DFT results

* rhombohedral Ca4HfS12Zr3 in R3: r2SCAN meta-GGA K_0 67 GPa
* orthorhombic Ge2NbSc in Pmn2_1: r2SCAN+rVV10 K_0 134 GPa
* tetragonal N11Y9 in P4/mmm: r2SCAN meta-GGA K_0 112 GPa
* rhombohedral BiInO3 in R3c: r2SCAN meta-GGA K_0 88 GPa
* NiB in Pnma: r2SCAN meta-GGA K_0 275 GPa
* tetragonal Co3Fe6Pd in P4/mmm: r2SCAN meta-GGA K_0 185 GPa
* orthorhombic CMn2 in Pbcn: r2SCAN meta-GGA K_0 155 GPa
* tetragonal BiVZr in I4/mmm: r2SCAN+rVV10 K_0 89 GPa
* rhombohedral BiNa2NbO6 in R-3: r2SCAN meta-GGA K_0 77 GPa
* orthorhombic Ge4Sc2Ti3 in Pnma: r2SCAN meta-GGA K_0 116 GPa
* tetragonal Bi2SnZn in I-42d: r2SCAN+rVV10 K_0 42 GPa
* tetragonal Ba3HgNa2Po2Te2 in P4/nmm: r2SCAN+rVV10 K_0 26 GPa
* KCa3Pb3Cl13 in R3: r2SCAN meta-GGA K_0 28 GPa
* rhombohedral Ni2Si3Zn in R3m: r2SCAN meta-GGA K_0 158 GPa
* orthorhombic As3Ga5S3 in Pna2_1: r2SCAN+rVV10 K_0 52 GPa
* tetragonal AgBSe4Zn2 in I-42m: r2SCAN meta-GGA K_0 71 GPa
* tetragonal AuRbSrTe in P4/mmm: r2SCAN meta-GGA K_0 23 GPa
* hexagonal N12Nb2Re3W3 in P-62m: DFT (PBEsol) K_0 255 GPa
* rhombohedral C8Sc3Ti13 in R-3m: r2SCAN meta-GGA K_0 133 GPa
* trigonal Al2ReTi3 in P-3m1: r2SCAN meta-GGA K_0 160 GPa
* triclinic Cs8O9RaTi2 in P1: r2SCAN meta-GGA K_0 25 GPa
* orthorhombic CuHfKS3 in Cmcm: r2SCAN meta-GGA K_0 45 GPa
* trigonal Li2Rh3Sn in P-3m1: r2SCAN+rVV10 K_0 137 GPa
* monoclinic N4Si3 in C2/m: r2SCAN meta-GGA K_0 104 GPa; vs experimental value: N4Si3 (P63/m): bulk modulus 259 GPa (single crystal, from elastic constants measured by Brillouin scattering)
* tetragonal Cu4KS2Te in P4/mmm: r2SCAN meta-GGA K_0 51 GPa
* triclinic Li15O20W4 in P-1: r2SCAN+U K_0 81 GPa
* rhombohedral Fe3GeSn in R-3m: r2SCAN meta-GGA K_0 96 GPa
* hexagonal N5Re4V3 in P-6m2: r2SCAN meta-GGA K_0 390 GPa
* Na3Y4AgSe2S6 in R-3m: r2SCAN meta-GGA K_0 51 GPa
* tetragonal PtRb2Se4Sn in I4/mcm: r2SCAN+rVV10 K_0 27 GPa
* trigonal P9Y2Zr6 in P-31m: r2SCAN meta-GGA K_0 103 GPa
* orthorhombic Ag7Al5La in Imm2: r2SCAN meta-GGA K_0 96 GPa